First-principles data

- Rh (110) (space group Fm-3m), non-reconstructed: LDA on rescaled PBEsol geometries (remark: not checked against measurements) workfunction 5.0 eV [measured: work function 4.8 eV ((110) face)]
- Ag(2 ML)/Pt(111) (pseudomorphic): DFT (PBEsol) (remark: the added element's arrangement is assumed) workfunction 4.8 eV